Calculated properties

Q: What does rev-vdW-DF2 give for rhombohedral magnesium indium sulfide (space group R-3m, No. 166) (remark: doubtful)?
A: The hole effective mass (harmonic mean over directions) is 0.848 m_0.

Task: estimate the DFT-r2SCAN result for hexagonal WMgN2 (space group P6_3/mmc, No. 194).
Answer: hole effective mass (harmonic mean over directions) 0.370 m_0, isotropic shear modulus μ (Hill approximation) 214.2 GPa, modulus of elasticity (Hill average) 511.6 GPa, single-crystal elastic constant C11 623.6 GPa and single-crystal elastic constant C12 172.4 GPa

Q: What does DFT-PBEsol give for rhombohedral Zn3Be2S3Te2 (space group R3m, No. 160)?
A: The hole effective mass (harmonic mean over directions) is 0.285 m_0.

Q: What does r2SCAN+D3(BJ) give for C34H20F4O2 (space group P-1) (at 1.5 GPa) (remark: doubtful)?
A: The hole effective mass (harmonic mean over directions) is 1.520 m_0.

Task: estimate the rev-vdW-DF2 result for TiP2O6F2 (space group P-3) (remark: doubtful).
Answer: hole effective mass (harmonic mean over directions) 3.854 m_0

Task: estimate the MS1 result for cubic TiMg6O8 (space group Fm-3m, No. 225) (+1% uniaxial strain along [001]).
Answer: hole effective mass (harmonic mean over directions) 1.996 m_0

Task: estimate the DFT (LDA) result for monoclinic germanium tetrabromide (space group C2/c, No. 15) (at 8 GPa).
Answer: hole effective mass (harmonic mean over directions) 0.547 m_0

Q: What does r2SCAN+D3(BJ) give for monoclinic C9H3I2NO2S (space group C2/c, No. 15)?
A: The hole effective mass (harmonic mean over directions) is 3.887 m_0.

Experimentally, unstrained TiO2 (anatase, I41/amd) has a hole mass of 0.8 m_e (298 K).
Q: What does DFT-r2SCAN give for anatase TiO2 (space group I41/amd) (+1.5% shear strain between [001] and [110]) (remark: doubtful)?
A: The hole effective mass (harmonic mean over directions) is 1.473 m_0.

Task: estimate the DFT-HSE06 result for alpha-lead(II) oxide (space group P4/nmm, No. 129) (+1% uniaxial strain along [100]) (remark: doubtful).
Answer: hole effective mass (harmonic mean over directions) 1.944 m_0

Task: estimate the r2SCAN+D3(BJ) result for tetragonal calcium titanate (space group I4/mcm, No. 140) (-1.5% uniaxial strain along [110]).
Answer: hole effective mass (harmonic mean over directions) 0.697 m_0, total energy per atom referenced to zero strain 2.453 meV/atom and uniaxial stress σ (positive in tension) -4.804 GPa

Experiment gives ZrS3 (P21/m) at ambient pressure a hole mass of 0.87 m_e (along b, nano-ARPES).
Task: estimate the rev-vdW-DF2 result for orthorhombic zirconium trisulfide (space group Cmcm, No. 63) (at 1.5 GPa) (remark: doubtful).
Answer: hole effective mass (harmonic mean over directions) 1.841 m_0

Q: What does DFT-r2SCAN give for Pb3O4 (space group P42/mbc)?
A: The hole effective mass (harmonic mean over directions) is 1.154 m_0.

Task: estimate the DFT-r2SCAN result for triclinic Ga2TeSe2 (space group P1, No. 1) (+1.2% biaxial strain in the (001) plane).
Answer: hole effective mass (harmonic mean over directions) 0.379 m_0, total energy per atom referenced to zero strain 1.546 meV/atom and mean in-plane normal stress in the tension-positive convention 0.829 GPa

Task: estimate the DFT-r2SCAN result for cubic FeAc2NaO6 (space group Fm-3m, No. 225) (remark: not the ground state; doubtful).
Answer: hole effective mass (harmonic mean over directions) 2.411 m_0

Task: estimate the DFT-r2SCAN result for trigonal ordered Ga0.5Al0.5As (space group P3m1, No. 156) (on the lattice of GaAlP2).
Answer: hole effective mass (harmonic mean over directions) 0.273 m_0

Task: estimate the r2SCAN+D3(BJ) result for monoclinic magnesium metagermanate (space group P2_1/m, No. 11) (at 2 GPa) (remark: doubtful).
Answer: hole effective mass (harmonic mean over directions) 3.997 m_0

Task: estimate the r2SCAN+rVV10 result for monoclinic C6H6BrN (space group P2_1/m, No. 11) (remark: doubtful).
Answer: hole effective mass (harmonic mean over directions) 5.247 m_0

Q: What does DFT-r2SCAN give for tetragonal yttrium oxytelluride (space group I4/mmm, No. 139) (-1% biaxial strain in the (110) plane)?
A: The hole effective mass (harmonic mean over directions) is 0.436 m_0, the total energy per atom referenced to zero strain is 2.165 meV/atom and the mean in-plane normal stress in the tension-positive convention is -1.838 GPa.

Task: estimate the DFT-r2SCAN result for monoclinic ZrAl2BaO6 (space group P2_1/c, No. 14) (at 2.5 GPa).
Answer: hole effective mass (harmonic mean over directions) 1.500 m_0

Q: What does DFT-r2SCAN give for tetragonal In2CS (space group I-42d, No. 122) (+3% uniaxial strain along [110])?
A: The hole effective mass (harmonic mean over directions) is 0.207 m_0, the median optical transition energy is 4.929 eV, the total energy per atom referenced to zero strain is 5.554 meV/atom and the uniaxial stress σ (positive in tension) is 2.869 GPa.

Task: estimate the rVV10 result for triclinic C16H8F6O6S2 (space group P-1, No. 2) (at 1 GPa) (remark: doubtful).
Answer: hole effective mass (harmonic mean over directions) 2.494 m_0

Q: What does DFT (LDA) give for monoclinic SiSSe (space group P2_1/c, No. 14) (-2% uniaxial strain along [001])?
A: The hole effective mass (harmonic mean over directions) is 1.472 m_0, the total energy per atom referenced to zero strain is 1.709 meV/atom and the uniaxial stress σ (positive in tension) is -0.916 GPa.

Task: estimate the DFT-PBEsol result for monoclinic WTiO5 (space group Cm, No. 8).
Answer: hole effective mass (harmonic mean over directions) 2.227 m_0